HSEsol run on Tm2MgSe4 (space group Fd-3m) finished: mean atomic volume = 27 Å³ per atom
PBE run on cubic TiCs4S4 (space group P-43m) finished: mean atomic volume = 39 Å³ per atom
r2SCAN run on tetragonal SnIn3K (space group P4/nmm) finished: mean atomic volume = 31 Å³ per atom
PBE run on monoclinic NbCs2Te3 (space group C2/m) finished: mean atomic volume = 44 Å³ per atom
PBEsol run on tetragonal Ba(OH)Cl·2H2O (space group P4/nmm) finished: mean atomic volume = 12 Å³ per atom
r2SCAN run on tetragonal CuNaSe (space group P4/nmm) finished: mean atomic volume = 19 Å³ per atom; vs experiment: volume = 19.11 Å³/atom (diffraction)
r2SCAN run on rhombohedral Sn2AgSbTe4 (space group R-3m) finished: mean atomic volume = 30 Å³ per atom
r2SCAN+rVV10 run on rock-salt SrS (space group Fm-3m) finished: mean atomic volume = 27 Å³ per atom; vs experiment: volume = 27.27 Å³/atom (diffraction)
r2SCAN run on tetragonal Ca2As (space group I4/mmm) finished: mean atomic volume = 27 Å³ per atom
r2SCAN run on Nb4WSi3 (space group I4/mcm) finished: mean atomic volume = 16 Å³ per atom
HSEsol run on monoclinic CsGeCl3 (space group P2_1/m) finished: mean atomic volume = 33 Å³ per atom
r2SCAN run on LuNiSi (space group Pnma) finished: mean atomic volume = 16 Å³ per atom
r2SCAN+U run on hexagonal FeCsO2 (space group P6_3mc) finished: mean atomic volume = 20 Å³ per atom
r2SCAN+U+rVV10 run on tetragonal CrNaRb2F5 (space group I4/mmm) finished: mean atomic volume = 16 Å³ per atom
r2SCAN+U run on Ca2La2Ni2O7 (space group C2/m) finished: mean atomic volume = 13 Å³ per atom
r2SCAN+rVV10 run on monoclinic As2O3 (space group C2) finished: mean atomic volume = 18 Å³ per atom; vs experiment: As2O3 (P21/c): volume = 16.25 Å³/atom (100 K, diffraction)
PBE run on cubic Ti3Ge (space group Pm-3n) finished: mean atomic volume = 16 Å³ per atom
r2SCAN run on orthorhombic Fe2SrOS2 (space group Pmmn) finished: mean atomic volume = 19 Å³ per atom
r2SCAN+rVV10 run on Rb2BaCl4 (space group I4/mmm) finished: mean atomic volume = 41 Å³ per atom
PBE run on witherite (BaCO3) (space group Pnma) finished: mean atomic volume = 16 Å³ per atom; vs experiment: volume = 15.19 Å³/atom (diffraction)
r2SCAN run on monoclinic MoNaSi2O6 (space group C2/c) finished: mean atomic volume = 11 Å³ per atom
PBE run on Tl2CdBrCl3 (space group Ama2) finished: mean atomic volume = 36 Å³ per atom
HSE06+D3 run on monoclinic SnF2 (space group C2/c) finished: mean atomic volume = 17 Å³ per atom; vs experiment: SnF2 (P212121): volume = 18.11 Å³/atom (diffraction)
PBE run on orthorhombic PdCs2O2 (space group Cmcm) finished: mean atomic volume = 26 Å³ per atom
r2SCAN run on monoclinic Na6C4N4 (space group C2/m) finished: mean atomic volume = 14 Å³ per atom
r2SCAN+rVV10 run on tetragonal Ni2YGe2 (space group I4/mmm) finished: mean atomic volume = 16 Å³ per atom
r2SCAN run on cubic RuLaSb (space group P2_13) finished: mean atomic volume = 27 Å³ per atom
r2SCAN+D4 run on orthorhombic CdO2H2 (space group Pmn2_1) finished: mean atomic volume = 10 Å³ per atom; vs experiment: CdO2H2 (Cm): volume = 9.85 Å³/atom (diffraction)
PBE run on CsBrCl2 (space group R-3m) finished: mean atomic volume = 36 Å³ per atom
r2SCAN+rVV10 run on rhombohedral Pb3S2Br2 (space group R-3m) finished: mean atomic volume = 30 Å³ per atom
r2SCAN run on Ti3Pt3CuSb2 (space group P3m1) finished: mean atomic volume = 19 Å³ per atom
r2SCAN run on tetragonal Zn3Si2S7 (space group P4_2/mnm) finished: mean atomic volume = 21 Å³ per atom